Compound	Symmetry	Case	Theory	Remark	Result	experimental value
ordered HgSe₀.₅Te₀.₅	R3̄m	lattice fixed to that of Cd₂SeTe	r2SCAN	-	DOS near EF (about ±0.2 eV) 0.526 states/eV per atom; average Fermi velocity 6.466 10⁵ m/s	-
trigonal tellurium	P3₁21	at p = 6 GPa	LDA	-	lowest ω_opt(Γ) (< 0 if imaginary) 77.33 1/cm	-
InScSi₂O₇	C2	-	PBE	doubtful: it includes the strain energy of another functional's geometry	formation energy -2.67 eV atom⁻¹	-
YbMg₂SbBi	P3m1	-2.25% strain along [0001], no Poisson relaxation	PBE	doubtful	maximum first-shell bond length around magnesium 3.355 Å	-
breithauptite (NiSb)	P63/mmc	-	PBE	-	calculated VBM–CBM gap 0.00 eV	-
SnGeSiN₄	Pm	under biaxial strain of -2.4% in the (100) plane	HSE06@PBE	-	calculated VBM–CBM gap 3.02 eV	-
CsLuF₄	R3̄m	-	PBEsol	-	ρ_calc 6.229 g/cm^3; c 23.07 Å; mean distance d_avg of the 6 nearest atoms from the Cs site 2.869 Å	-
wurtzite indium(III) nitride	P6₃mc	-	LDA	doubtful	G_VRH 56.38 GPa; E_Hill 150.1 GPa; elastic stiffness constant C11 230.8 GPa; elastic stiffness constant C12 119.2 GPa; elastic stiffness constant C13 98.26 GPa; elastic stiffness constant C33 241.7 GPa	C12 = 104 GPa (298 K); InN (P63mc): C11 = 225 GPa (film, grazing-incidence inelastic x-ray scattering), C13 = 108 GPa (film, grazing-incidence inelastic x-ray scattering), C33 = 265 GPa (film, grazing-incidence inelastic x-ray scattering)
Li₂InAlTe₄	I4̄	-	PET-MAD-S 1.6 (machine-learned potential)	without LO-TO splitting	highest-frequency Γ mode without LO–TO splitting 325 1/cm	-
ZrSnSe₄	-	2D slab, uniaxial strain of +0.5% parallel to the shortest primitive vector	PBEsol	-	work function φ 5.85 eV	-
Sr₂CuCrO₄	P4/mmm	-	PET-OMat-S (machine-learned potential)	not the ground state	G_VRH 65.56 GPa; E_Hill 162.7 GPa; elastic stiffness constant C11 243.8 GPa; elastic stiffness constant C12 104.7 GPa; elastic stiffness constant C13 35.34 GPa; elastic stiffness constant C33 153.7 GPa	-
OsRh₃B₈	Amm2	under biaxial strain of -2.4% in the (001) plane	SevenNet-l3i5 (machine-learned potential)	-	elastic strain energy 15.46 meV atom⁻¹; average in-plane stress (σxx + σyy)/2 (tensile > 0) -11.57 GPa	-
MoFeB	Fmmm	-	LDA	-	net magnetization 0.00 Bohr magnetons per atom	-
V₉Ag₃O₁₆	P4̄m2	-	r2SCAN	-	maximum local spin moment 1.910 Bohr magnetons	-
Mg₃Zn₂CdS₃Se₃	P31m	+2.4% uniaxial strain parallel to [0001]	r2SCAN+D4	without LO-TO splitting	highest-frequency Γ mode without LO–TO splitting 343 1/cm	-
BaMg₂S₃	Cmcm	-	PBEsol	-	volume 25.3 Å³/atom	-